Calculated properties

When ordered Sn0.25Ge0.75 (space group P3m1, trigonal) (+1.5% biaxial strain in the (11-20) plane) is calculated with r²SCAN, the a is 4.201 Å, the lattice constant c is 6.986 Å, the mass density is 5.293 g cm⁻³, the mean nearest-neighbour distance is 2.534 Å, the minimum first-shell distance around Ge is 2.498 Å and the distance from Ge to its farthest first-shell neighbor is 2.694 Å. We ran GGA-PBEsol on ordered Sn0.25Ge0.75Te (space group Pm, monoclinic) and found that its a is 4.308 Å, its lattice parameter b is 8.467 Å, its lattice constant c is 6.067 Å, its mass density is 6.358 g cm⁻³, its mean nearest-neighbour distance is 2.861 Å and its lattice parameter β (conventional cell) is 91.39 °. When BiMn2SbO6 (space group R3) is calculated with GGA-PBE, the a is 5.597 Å, the lattice constant c is 14.09 Å, the mass density is 6.991 g cm⁻³ and the mean nearest-neighbour distance is 2.034 Å. When defect chalcopyrite cadmium gallium telluride (-0.75% uniaxial strain along [001]) is calculated with GGA-PBE, the a is 6.269 Å, the lattice constant c is 11.90 Å, the mass density is 5.412 g cm⁻³, the mean nearest-neighbour distance is 2.699 Å, the minimum first-shell distance around Cd is 2.868 Å and the distance from Cd to its farthest first-shell neighbor is 2.868 Å. When unstrained CdGa2Te4 (defect chalcopyrite, I-4) is measured, the density is 5.77 g/cm³. When unstrained CdGa2Te4 (thiogallate, I-4) is measured, a = 6.093, c = 11.81 Å. When Mo2WTaSi8 (space group Cmm2, orthorhombic) (at 6 GPa) is calculated with GGA-PBEsol, the a is 4.506 Å, the lattice parameter b is 7.847 Å, the lattice constant c is 9.002 Å, the mass density is 8.153 g cm⁻³, the mean nearest-neighbour distance is 2.588 Å and the minimum first-shell distance around Si is 2.573 Å. When marcasite-type osmium diphosphide is calculated with GGA-PBE, the a is 5.129 Å, the lattice parameter b is 5.937 Å, the lattice constant c is 2.948 Å, the mass density is 9.330 g cm⁻³, the mean nearest-neighbour distance is 2.289 Å and the minimum first-shell distance around Os is 2.361 Å. As measured, it has a = 5.084, b = 5.874, c = 2.904 Å (single crystal, 120 K, single-crystal X-ray diffraction, on the paper's own axes) and a density of 9.531 g/cm³ (300 K). We ran GGA-PBEsol on NbMo5 (space group Cmmm) (+1% biaxial strain in the (001) plane) and found that its a is 3.181 Å, its lattice parameter b is 4.516 Å, its lattice constant c is 13.22 Å, its mass density is 10.01 g cm⁻³, its mean nearest-neighbour distance is 2.699 Å and its minimum first-shell distance around Mo is 2.683 Å. When Ta2O5 (space group Pmmn) (-1% biaxial strain in the (100) plane) is calculated with GGA-PBE, the a is 3.900 Å, the lattice parameter b is 12.99 Å, the lattice constant c is 3.866 Å, the mass density is 7.491 g cm⁻³, the mean nearest-neighbour distance is 1.943 Å and the minimum first-shell distance around O is 1.907 Å. Experiment gives unstrained Ta2O5 (tetragonal (high)) a density of 8.5 g/cm³. When Sn2Pb6Se3Te5 (space group Amm2, orthorhombic) (+0.5% biaxial strain in the (001) plane) is calculated with GGA-PBEsol, the a is 4.464 Å, the lattice parameter b is 8.927 Å, the lattice constant c is 25.08 Å, the mass density is 7.826 g cm⁻³, the mean nearest-neighbour distance is 3.079 Å and the minimum first-shell distance around Se is 2.990 Å. We ran GGA-PBEsol on CuNi4FeS8 (space group F-43m) (+1% uniaxial strain along [111]) and found that its a is 9.340 Å, its mass density is 4.979 g cm⁻³, its mean nearest-neighbour distance is 2.183 Å, its minimum first-shell distance around Ni is 2.243 Å, its distance from Ni to its farthest first-shell neighbor is 2.274 Å and its avg. transverse strain εT is -0.353 %. We ran GGA-PBEsol on CdAs2 (space group I4122) (+2% biaxial strain in the (001) plane) and found that its a is 8.103 Å, its lattice constant c is 4.590 Å, its mass density is 5.781 g cm⁻³, its mean nearest-neighbour distance is 2.537 Å, its minimum first-shell distance around Cd is 2.703 Å and its distance from Cd to its farthest first-shell neighbor is 2.703 Å. In the lab, unstrained CdAs2 (I4122) shows a = 7.954, c = 4.678 Å. In the lab, unstrained CdAs2 (tetragonal, I4122) shows a density of 5.8 g/cm³. We ran GGA-PBE on C16 NiZr2 (space group I4/mcm, tetragonal) (+3% biaxial strain in the (001) plane) and found that its a is 6.695 Å, its lattice constant c is 5.076 Å, its mass density is 7.041 g cm⁻³, its mean nearest-neighbour distance is 2.721 Å, its minimum first-shell distance around Zr is 2.813 Å and its distance from Zr to its farthest first-shell neighbor is 3.551 Å. Experimentally, unstrained NiZr2 (CuAl2 (C16) type, I4/mcm) has a = 6.483, c = 5.267 Å (298 K). Experimentally, unstrained NiZr2 (I4/mcm) has a density of 7.234 g/cm³ (single crystal, 293 K). We ran GGA-PBEsol on Sn2GePb5 (space group Pmm2, orthorhombic) (+3% biaxial strain in the (001) plane) and found that its a is 4.789 Å, its lattice parameter b is 9.696 Å, its lattice constant c is 6.447 Å, its mass density is 7.465 g cm⁻³, its mean nearest-neighbour distance is 2.840 Å and its minimum first-shell distance around Sn is 2.758 Å. When antimony triiodide (space group P6_3, hexagonal) is calculated with r2SCAN+D3(BJ), the a is 7.484 Å, the lattice constant c is 7.168 Å, the mass density is 4.799 g cm⁻³, the mean nearest-neighbour distance is 2.803 Å, the minimum first-shell distance around I is 2.803 Å and the distance from I to its farthest first-shell neighbor is 3.475 Å. Experimentally, SbI3 (yellow) has a density of 4.77 g/cm³. When CoMnLi2O3 (space group P2_12_12_1, orthorhombic) is calculated with PBE+U, the a is 5.985 Å, the lattice parameter b is 6.022 Å and the lattice constant c is 8.495 Å. When ZnCu3PdV3 (space group P4mm, tetragonal) is calculated with GGA-PBEsol, the a is 3.700 Å, the lattice constant c is 7.396 Å, the mass density is 8.451 g cm⁻³ and the mean nearest-neighbour distance is 2.558 Å. We ran GGA-PBE on SnMg2GeO6 (space group R3, rhombohedral) and found that its a is 5.180 Å, its lattice constant c is 13.80 Å, its mass density is 5.217 g cm⁻³, its mean nearest-neighbour distance is 1.976 Å, its minimum first-shell distance around O is 1.902 Å and its distance from O to its farthest first-shell neighbor is 2.180 Å. When CaTi4P6O24 (space group R-3) (+2.25% uniaxial strain along [0001]) is calculated with GGA-PBEsol, the a is 8.375 Å, the lattice constant c is 22.41 Å, the mass density is 2.932 g cm⁻³, the mean nearest-neighbour distance is 1.605 Å, the minimum first-shell distance around Ca is 2.454 Å and the distance from Ca to its farthest first-shell neighbor is 2.454 Å. In experiments on unstrained CaTi4P6O24 (NaSiCON type, R-3), a = 8.375, c = 22.061 Å. When NbTaLi2O6 (space group Fm-3m, cubic) (at 10 GPa) is calculated with r²SCAN, the a is 7.751 Å, the mass density is 5.473 g cm⁻³, the mean nearest-neighbour distance is 2.097 Å, the minimum first-shell distance around Li is 2.740 Å, the distance from Li to its farthest first-shell neighbor is 2.740 Å and the ΔV/V0 is -4.294 %. We ran r²SCAN on rock salt rubidium chloride (at 6 GPa) and found that its a is 6.167 Å, its mass density is 3.425 g cm⁻³, its mean nearest-neighbour distance is 3.083 Å, its minimum first-shell distance around Cl is 3.083 Å, its distance from Cl to its farthest first-shell neighbor is 3.083 Å and its ΔV/V0 is -18.84 %. In experiments on RbCl (NaCl structure, Fm-3m) at ambient pressure, a = 6.57 Å. In experiments on RbCl (rock salt, Fm-3m) at ambient pressure, the density is 2.797 g/cm³ (300 K, X-ray density). We ran GGA-PBE on AgCo3 (space group I4/mmm, tetragonal) (no spin) and found that its a is 3.648 Å, its lattice constant c is 7.274 Å, its mass density is 9.767 g cm⁻³ and its mean nearest-neighbour distance is 2.576 Å. We ran r²SCAN on alpha-SnCN2H5I3 (space group Amm2, orthorhombic) (-1.5% uniaxial strain along [010]) and found that its a is 6.485 Å, its lattice parameter b is 8.643 Å, its lattice constant c is 9.256 Å, its mass density is 3.485 g cm⁻³, its mean nearest-neighbour distance is 1.702 Å and its minimum first-shell distance around Sn is 2.981 Å. In the lab, SnCN2H5I3 (Amm2) shows a = 6.329, b = 8.955, c = 8.946 Å (340 K, diffraction, on the paper's own axes). When LiBiHfTiO6 (space group F-43m) (at 9 GPa) is calculated with r²SCAN, the a is 7.804 Å, the mass density is 7.522 g cm⁻³ and the mean nearest-neighbour distance is 2.083 Å. We ran rev-vdW-DF2 on PtSiCSn (space group R3m, rhombohedral) and found that its a is 3.118 Å, its lattice constant c is 21.96 Å, its mass density is 9.535 g cm⁻³, its mean nearest-neighbour distance is 2.104 Å, its minimum first-shell distance around Sn is 2.259 Å and its distance from Sn to its farthest first-shell neighbor is 2.259 Å. When SnZnMgO4 (space group Imma, orthorhombic) (at 1.5 GPa) is calculated with GGA-PBEsol, the a is 6.031 Å, the lattice parameter b is 6.223 Å, the lattice constant c is 8.670 Å, the mass density is 5.561 g cm⁻³, the mean nearest-neighbour distance is 2.016 Å and the minimum first-shell distance around Zn is 2.099 Å. When Ni3PdSiGe3 (space group Pm, monoclinic) is calculated with LDA, the a is 5.330 Å, the lattice parameter b is 3.413 Å, the lattice constant c is 5.809 Å, the mass density is 8.306 g cm⁻³, the mean nearest-neighbour distance is 2.328 Å and the lattice parameter β (conventional cell) is 90.47 °. When ordered Sb2S1.5Te1.5 (space group C2/m, monoclinic) (at 2 GPa) is calculated with PBE+D3(BJ), the a is 19.69 Å, the lattice parameter b is 4.027 Å, the lattice constant c is 6.810 Å, the mass density is 5.960 g cm⁻³, the mean nearest-neighbour distance is 2.757 Å and the minimum first-shell distance around Sb is 2.595 Å. We ran r²SCAN on Mo2W2Ta (space group C2/m, monoclinic) (-0.8% biaxial strain in the (001) plane) and found that its a is 13.05 Å, its lattice parameter b is 4.457 Å, its lattice constant c is 2.793 Å, its mass density is 15.30 g cm⁻³, its mean nearest-neighbour distance is 2.716 Å and its minimum first-shell distance around Mo is 2.707 Å. When paratellurite (tellurium dioxide) (-2.4% uniaxial strain along [110]) is calculated with GGA-PBEsol, the a is 4.750 Å, the lattice constant c is 7.491 Å, the mass density is 6.274 g cm⁻³, the distance from O to its farthest first-shell neighbor is 2.128 Å and the avg. transverse strain εT is 0.021 %. In the lab, unstrained TeO2 (paratellurite, P41212) shows a density of 5.99 g/cm³ (298 K). In the lab, unstrained TeO2 (paratellurite, tetragonal, P41212) shows a = 4.81, c = 7.613 Å. When MoWNbC3 (space group P3m1, trigonal) is calculated with GGA-PBE, the a is 2.959 Å, the lattice constant c is 8.566 Å, the mass density is 10.45 g cm⁻³ and the mean nearest-neighbour distance is 2.207 Å. We ran GGA-PBEsol on Ti2ZrNbO8 (space group P-4m2, tetragonal) and found that its a is 3.467 Å, its lattice constant c is 10.20 Å, its mass density is 5.522 g cm⁻³ and its mean nearest-neighbour distance is 1.971 Å. We ran GGA-PBE on Ta2WCN2 (space group Amm2) and found that its a is 2.903 Å, its lattice parameter b is 9.186 Å, its lattice constant c is 5.189 Å, its mass density is 14.06 g cm⁻³, its mean nearest-neighbour distance is 2.071 Å and its minimum first-shell distance around Ta is 2.182 Å.